Simulation summary

According to DFT-HSE06, a neutral Se-on-Hg antisite in CdHgSSe (P3m1) (36-atom cell) has a calculated width of the largest electronic gap close to E$_F$ of 1.051 eV and a calculated energy gap between occupied and unoccupied states of 1.051 eV.

At the DFT-PBEsol level, Pb substituting for Al in Ga3AlN4 (P3m1) (under +3% of biaxial strain in the (0001) plane, 1 in 4) shows a calculated width of the largest electronic gap close to E$_F$ of 1.206 eV and a calculated energy gap between occupied and unoccupied states of 0.000 eV. In experiments on Ga3AlN4 (alloy, P63mc), the band gap is 3.95 eV (film, 106 nm, 300 K, spectroscopic ellipsometry).

According to r²SCAN0, a neutral B vacancy in BPS4 (I222) (under +2.4% of biaxial strain in the (001) plane, 36-atom cell) has a calculated width of the largest electronic gap close to E$_F$ of 1.644 eV, a net spin magnetic moment per cell of 2.999 μB and a largest local spin magnetic moment μ$_{spin}$ of 0.389 μB. When undoped BPS4 (alloy, Ibam) is measured, the band gap is 3.3 eV (UV-vis-NIR spectroscopy).

At the DFT-PBEsol level, Sb substituting for S (site 2 of 3) in WMo3S3Se5 (P3m1) (1 in 9) shows a calculated width of the largest electronic gap close to E$_F$ of 0.606 eV and a calculated energy gap between occupied and unoccupied states of 0.000 eV.

According to PBE0@PBE, orthorhombic lanthanum tantalate has a calculated width of the largest electronic gap close to E$_F$ of 5.953 eV and a calculated energy gap between occupied and unoccupied states of 5.953 eV.

According to DFT-PBE, ZnTe (zinc telluride) (#119) (under +1.2% of biaxial strain in the (001) plane) has a calculated width of the largest electronic gap close to E$_F$ of 0.989 eV and a calculated energy gap between occupied and unoccupied states of 0.989 eV. As measured, unstrained ZnTe (F-43m) has a band gap of 2.26 eV.

At the DFT-PBE level, C$_\text{N}$ (3-fold site) in Al$_2$InN$_3$ (#36) (1 in 18) shows a calculated width of the largest electronic gap close to E$_F$ of 1.485 eV and a calculated energy gap between occupied and unoccupied states of 0.000 eV.

At the PW91 level, Sn$_\text{Ga}$ in Ga$_2$Al$_3$Sb$_5$ (#5) (1 in 6) shows a calculated width of the largest electronic gap close to E$_F$ of 0.664 eV and a calculated energy gap between occupied and unoccupied states of 0.000 eV.

At the LAK level, neutral V$_\text{Ga}$ in GaAl$_2$Sb$_3$ (#156) (24-atom cell) shows a calculated width of the largest electronic gap close to E$_F$ of 0.948 eV and a calculated energy gap between occupied and unoccupied states of 0.000 eV.

According to DFT-r2SCAN, Mg2SSe (I-4m2) has a calculated width of the largest electronic gap close to E$_F$ of 3.350 eV and a calculated energy gap between occupied and unoccupied states of 3.350 eV.

At the PBE+D3 level, neutral V$_\text{As}$ (site 2 of 2) in In$_2$Al$_2$As$_3$P (#42) (40-atom cell) shows a calculated width of the largest electronic gap close to E$_F$ of 0.649 eV and a calculated energy gap between occupied and unoccupied states of 0.000 eV.

According to revPBE, a freestanding sheet of Hf$_2$TiS$_6$ has a calculated width of the largest electronic gap close to E$_F$ of 0.709 eV and a calculated energy gap between occupied and unoccupied states of 0.709 eV.

At the PBEsol0 level, SnC (I-4m2) (under -1.5% of biaxial strain in the (001) plane) shows a calculated width of the largest electronic gap close to E$_F$ of 2.349 eV and a calculated energy gap between occupied and unoccupied states of 2.349 eV.

At the DFT-PBEsol level, neutral V$_\text{O}$ (site 2 of 3) in GeSi$_3$O$_8$ (#65) (24-atom cell) shows a calculated width of the largest electronic gap close to E$_F$ of 2.814 eV and a calculated energy gap between occupied and unoccupied states of 2.814 eV.

According to DFT-PBE, neutral V$_\text{In}$ in InAl$_3$P$_4$ (#156) (32-atom cell) (remark: doubtful: the moment doesn't fit the electron count, so bands are partly filled on this k-mesh) has a calculated width of the largest electronic gap close to E$_F$ of 1.152 eV and a calculated energy gap between occupied and unoccupied states of 0.000 eV.

At the DFT-r2SCAN level, a neutral F interstitial in alpha-BiB3O6 (C2) (30-atom cell) (remark: doubtful: the moment doesn't fit the electron count, so bands are partly filled on this k-mesh) shows a calculated width of the largest electronic gap close to E$_F$ of 4.347 eV and a calculated energy gap between occupied and unoccupied states of 0.000 eV. In experiments on undoped BiB3O6 (C2), the band gap is 4.55 eV (single crystal).